With PET-OMat-S (machine-learned potential), we obtain for hexagonal lithium phosphide (#194) a Hill shear modulus of 35.05 GPa, a modulus of elasticity (Hill average) of 81.33 GPa, a C11 of 99.23 GPa, a C12 of 21.82 GPa, a C13 of 1.52 GPa and a C33 of 111.2 GPa.
With PET-OMat-S (machine-learned potential), we obtain for Au3Pd3Sn2 (#6) a Hill shear modulus of 16.37 GPa and a modulus of elasticity (Hill average) of 46.95 GPa.
Calculations on InGa4As5 (#119) with SevenNet-l3i5 (machine-learned potential) yield a Hill shear modulus of 28.02 GPa, a modulus of elasticity (Hill average) of 72.24 GPa, a C11 of 98.53 GPa, a C12 of 30.58 GPa, a C13 of 43.14 GPa and a C33 of 82.97 GPa.
Calculations on D022 niobium trialuminide with PET-MAD-S 1.6 (machine-learned potential) yield a Hill shear modulus of 94.87 GPa, a modulus of elasticity (Hill average) of 226.0 GPa, a C11 of 217.0 GPa, a C12 of 100.4 GPa, a C13 of 53.82 GPa and a C33 of 248.3 GPa.
With PET-MAD-S 1.6+D3(BJ) (machine-learned potential), we obtain for Zn4SSeTe2 (#38) a Hill shear modulus of 26.77 GPa and a modulus of elasticity (Hill average) of 69.54 GPa.
With PET-OMat-S (machine-learned potential), we obtain for Ba2AgAuBi2 (#187) a Hill shear modulus of 19.38 GPa, a modulus of elasticity (Hill average) of 48.78 GPa, a C11 of 78.68 GPa, a C12 of 28.78 GPa, a C13 of 18.94 GPa and a C33 of 37.26 GPa.
With MACE-MPA-0 (machine-learned potential), we obtain for HgZnS2 (#160) a Hill shear modulus of 21.59 GPa, a modulus of elasticity (Hill average) of 57.52 GPa, a C11 of 87.96 GPa, a C12 of 39.75 GPa, a C13 of 37.18 GPa and a C33 of 112.4 GPa.
Calculations on tellurium-I with revPBE+D3(BJ) (remark: doubtful) yield a Hill shear modulus of 28.94 GPa, a modulus of elasticity (Hill average) of 71.22 GPa, a C11 of 68.94 GPa, a C12 of 13.93 GPa, a C13 of 39.23 GPa and a C33 of 98.27 GPa. Experimentally, it has a shear modulus of 16.7 GPa (polycrystal, 298 K), a Young's modulus of 41 GPa, a C11 of 32.7 GPa (single crystal, 295 K, sound velocity), a C12 of 8 GPa, a C13 of 25.7 GPa (trigonal, single crystal, 298 K) and a C33 of 71.7 GPa (trigonal, single crystal, 298 K).
Calculations on Ca3ZnO4 (#221) with MACE-MPA-0+D3(BJ) (machine-learned potential) yield a Hill shear modulus of 77.21 GPa, a modulus of elasticity (Hill average) of 191.7 GPa, a C11 of 233.9 GPa, a C12 of 68.53 GPa, a C44 of 73.77 GPa and a Hill-averaged Poisson ratio of 0.242.
Calculations on Mg2SnSiO6 (R3) with rigid-ion Morse (force field) yield a Hill shear modulus of 74.28 GPa, a modulus of elasticity (Hill average) of 193.5 GPa, a C11 of 328.5 GPa, a C12 of 140.4 GPa, a C13 of 76.66 GPa and a C33 of 252.6 GPa.
Calculations on Mn2Rh3Ni3 (#115) with MACE-MPA-0 (machine-learned potential) yield a Hill shear modulus of 98.98 GPa, a modulus of elasticity (Hill average) of 253.7 GPa, a C11 of 282.3 GPa, a C12 of 156.6 GPa, a C13 of 145.5 GPa and a C33 of 282.6 GPa.
With PBEsol, we obtain for SrHfCu10 (#191) a Hill shear modulus of 46.38 GPa, a modulus of elasticity (Hill average) of 123.7 GPa, a C11 of 178.7 GPa, a C12 of 91.64 GPa, a C13 of 91.87 GPa and a C33 of 213.1 GPa.
Calculations on HfV3N4 (P4/mmm) with GFN1-xTB (tight binding) yield a Hill shear modulus of 86.66 GPa, a modulus of elasticity (Hill average) of 228.0 GPa, a C11 of 363.0 GPa, a C12 of 148.7 GPa, a C13 of 115.0 GPa and a C33 of 373.4 GPa.
With PBEsol, we obtain for sodium thioarsenate (#217) (same cell size and shape as Na3PS4) a Hill shear modulus of 7.30 GPa, a modulus of elasticity (Hill average) of 20.24 GPa, a C11 of 54.23 GPa, a C12 of 17.38 GPa and a C44 of 3.48 GPa.
Calculations on yttrium hexaboride (#221) with MACE-MPA-0 (machine-learned potential) yield a Hill shear modulus of 50.34 GPa, a modulus of elasticity (Hill average) of 137.3 GPa, a C11 of 369.3 GPa, a C12 of 67.36 GPa and a C44 of 18.84 GPa. Measurements on it find a Young's modulus of 383 GPa.
With PET-OMat-S (machine-learned potential), we obtain for Sn4Ge2Se3Te3 (#156) a Hill shear modulus of 16.34 GPa, a modulus of elasticity (Hill average) of 41.46 GPa, a C11 of 63.96 GPa, a C12 of 19.62 GPa, a C13 of 21.43 GPa and a C33 of 31.60 GPa.